In$_{2}$Te$_{3}$ [R$\bar{3}$m], bismuth-for-tellurium substitution (6-fold site), 1/21 substitution / PBE+D3(BJ) (remark: doubtful) / c-axis length: 28.00 Å
Pt3TeSSe4 [Cm], neutral S-on-Se antisite (S_Se) (site 4 of 4), 27-atom supercell, referenced to the pure elements / DFT-PBEsol / formation enthalpy: 0.1 eV
Ga$_{5}$AlP$_{2}$As$_{4}$ [Pm], germanium-for-arsenic substitution (site 2 of 4), x_Ge = 25% / PBE+D3 / theoretical widest band gap in the vicinity of the Fermi level: 0.221 eV / theoretical gap between the highest occupied and lowest unoccupied levels: 0.000 eV
CuIn$_{4}$ [Ccce] / PET-MAD-S 1.6 (machine-learned potential) (remark: without LO-TO splitting) / highest optical phonon frequency at Γ: 182 cm⁻¹
hexagonal diamond Si [P63/mmc], (10-10) surface, 13.3 Å film, hydrogen-capped / PBE0@PBE (remark: doubtful: differences from other cells or methods may come from unequal k-meshes, smearings or other settings) / theoretical band-gap energy: 2.0 eV; vs observed: bulk Si (4-layer polytype, P63/mmc): band gap = 1.2 eV (optical transmission)
Ta2O5 [Cmmm], (010) surface, 13.1 Å film / HSE06@PBE / electron affinity (EA): 4.1 eV; vs observed: Ta2O5 (phase not stated): electron affinity = 3.2 eV
MgZnI4 [P2/m] / r²SCAN+rVV10 / average electron effective mass: 0.52 mₑ
FeSi-type RuSi [P213], (001) surface, 4.7 Å film / DFT (LDA) / work function Φ: 4.9 eV
InSb-I(110) slab, film thickness 11.7 Å / DFT-r2SCAN / electron affinity (EA): 3.9 eV; vs observed: electron affinity = 4.59 eV (single crystal, (110) face, photoelectric threshold minus gap)
Sc$_{2}$AlN$_{3}$(010) slab [Immm], film thickness 8.9 Å / DFT-PBE / electron affinity (EA): 3.1 eV
RbLuOS(11$\bar{2}$0) slab [R3m], film thickness 5.5 Å / DFT-PBE / surface energy: 0.4 J m-2
HfSiO$_{4}$(110) slab [F$\bar{4}$3m], film thickness 8.7 Å / RPBE / E$_{vac}$ − E$_{VBM}$: 5.8 eV
AgInCl4 [C2/m] / PBE+D3(BJ) / average volume per atom: 25 Å³/atom
ordered Hg$_{0.375}$Zn$_{0.625}$S [Pm] / DFT (LDA) / mean interatomic distance between mercury and its 4 nearest neighbouring atoms: 2.496 Å
Ca3NAs [Pnma], (001) surface, 13.3 Å film / DFT-PBEsol / surface energy: 0.9 J m-2
NiAs-type CrTe(11$\bar{2}$0) slab, film thickness 6.0 Å / DFT-PBE / work function Φ: 4.1 eV
LiAg$_{3}$ [P6$_{3}$/mmc], neutral lithium self-interstitial, +3% biaxial strain in the (0001) plane, 24-atom supercell / DFT-r2SCAN (remark: doubtful) / near-Fermi-level density of states (DOS, window half-width ≈ 0.4 eV): 0.230 states/eV per atom
ZrTi$_{2}$C$_{3}$(10$\bar{1}$0) slab [P$\bar{3}$m1], film thickness 11.0 Å / DFT-PBE / surface energy: 3.8 J m-2
wurtzite CdS(10$\bar{1}$0) slab, film thickness 14.6 Å / DFT-PBE / E$_{vac}$ − E$_{VBM}$: 6.0 eV; vs observed: CdS (P63mc): ionisation energy = 7.21 eV
BiSbSe2Te [C2/m], sheet, 1 layer / optB86b-vdW / E$_{vac}$ − E$_{VBM}$: 5.7 eV
NbPdSi [Pnma], nickel-for-palladium substitution, x_Ni = 25% / DFT-PBEsol / near-Fermi-level density of states (DOS, window half-width ≈ 0.4 eV): 0.581 states/eV per atom
paraelectric LiNbO3 [R-3c] / RPBE / average electron effective mass: 0.58 mₑ
rock-salt KCl(001) slab [Fm$\bar{3}$m], film thickness 18.7 Å / DFT-PBEsol (remark: doubtful) / shortest nearest-neighbor distance: 3.091 Å
Ga$_{2}$AsN(010) slab [Cm], film thickness 16.0 Å / HSE06@PBE / electron affinity (EA): 3.8 eV
RbKTiCl$_{6}$ [F$\bar{4}$3m], tin-for-titanium substitution, 1/4 substitution / WC (remark: doubtful: it includes the strain energy of another functional's geometry) / ΔE$_{sub}$: 3.5 eV
Sn$_{3}$PbO$_{4}$ [I4mm] / PBE+D3(BJ) / average volume per atom: 18 Å³/atom
Cu$_{3}$SbSe$_{4}$(100) slab [I$\bar{4}$2m], film thickness 11.5 Å / DFT-PBE / near-Fermi-level density of states (DOS, window half-width ≈ 0.2 eV): 0.512 states/eV per atom
Pd$_{6}$GeSi$_{2}$(10$\bar{1}$0) slab [P$\bar{6}$2m], film thickness 11.3 Å / optB88-vdW / work function Φ: 4.7 eV
CrB [Cmcm], (001) surface, 7.3 Å film / DFT-PBE (remark: doubtful) / mean distance to the closest neighbouring atom: 1.940 Å / vertical distance between the film's topmost and bottommost nuclei: 5.829 Å / shortest nearest-neighbor distance: 1.750 Å
MnP-type CrP [Pnma] / DFT-PBE / formation enthalpy: -0.6 eV atom⁻¹; vs observed: formation enthalpy = -106.7 kJ/mol, or -0.5529 eV/atom (298 K, relative to red phosphorus)
Hf$_{2}$TiS$_{6}$ [C2/m], 2D sheet, layer count 1 / DFT (LDA) / E$_{vac}$ − E$_{VBM}$: 6.4 eV
CsPbCl$_{2}$F [Cmmm] / DFT-PBE / theoretical density: 4.386 g/cm^3 / mean distance to the closest neighbouring atom: 2.873 Å / a-axis length: 9.579 Å / b-axis lattice constant: 11.65 Å / c-axis length: 5.835 Å / mean interatomic distance between fluorine and its 2 nearest neighbouring atoms: 2.403 Å